DFT results

| formula | space group | method | volume [Å³ per atom] | experimental value |
|---|---|---|---|---|
| KSmSe₄ | P4/nbm, no. 125 | DFT-PBE | 28.3 | - |
| CeTh | P4/nmm, no. 129 | DFT (r2SCAN) | 30.1 | - |
| Ca₂MnPCl₃ | P3m1, no. 156 | DFT (r2SCAN) | 25.6 | - |
| BaCa2P2 | P-3m1 | DFT (r2SCAN) | 30.9 | - |
| TlTcCl4 | C2/m | DFT (r2SCAN) | 25.1 | - |
| hafnium oxide phosphate | C2/m, no. 12 | DFT (r2SCAN) | 13.0 | - |
| GdGaAl | P6̄m2, no. 187 | DFT (r2SCAN) | 21.8 | - |
| Zr₅Ir₆Ge₆ | Im3̄m, no. 229 | DFT-PBE | 17.1 | - |
| Ba₂Cr₂Se₃S | Pm, no. 6 | DFT-PBE | 27.9 | - |
| CsRbTaSbO₆ | C2/m, no. 12 | DFT (r2SCAN) | 17.1 | - |
| kesterite Ag₂ZnGeS₄ | I4̄, no. 82 | DFT (r2SCAN) | 21.5 | - |
| cubic perovskite cesium calcium fluoride | - | r2SCAN+rVV10 | 18.1 | - |
| La₂Cu₂O₅ | P4₂/m, no. 84 | DFT (r2SCAN) | 13.6 | La2Cu2O5 (Pbam): volume = 12.52 Å³/atom (296 K, diffraction) |
| (C₄N₂Cl₄)(Cl₂) | P2/m, no. 10 | r2SCAN+D4 | 26.1 | - |
| LiNiMnO₄ | Imma, no. 74 | r2SCAN+U | 9.5 | - |
| CaIrPb | Pnma, no. 62 | DFT (r2SCAN) | 22.9 | - |
| WRu₂B | C2/m, no. 12 | DFT (r2SCAN) | 12.1 | - |
| CaNbN₂ | P4/nmm, no. 129 | DFT (r2SCAN) | 14.8 | - |
| Na₂MnCoP₂ | P4/nmm, no. 129 | DFT (r2SCAN) | 17.1 | - |
| Sr₉FeO₁₀ | Pmmm, no. 47 | r2SCAN+U | 16.6 | - |
| Cs₆AgSbTe | P6̄, no. 174 | r2SCAN+rVV10 | 52.2 | - |
| CeW₂B₆ | Immm, no. 71 | DFT-PBE | 10.5 | - |
| Tl₂Hg₃Se₃S | P1̄, no. 2 | HSE06+D3 | 26.1 | - |
| MgNi₂Si | Pmmn, no. 59 | DFT-PBE | 13.7 | - |